DFT results

As measured, unstrained Mn3B4 (Immm) has a volume of 8.24 Å³/atom (diffraction). When Mn3B4 in Immm, #71 ((100)-plane biaxial strain: -0.8%) is calculated with DFT-PBEsol, the atomic volume is 7.7 Å3/atom.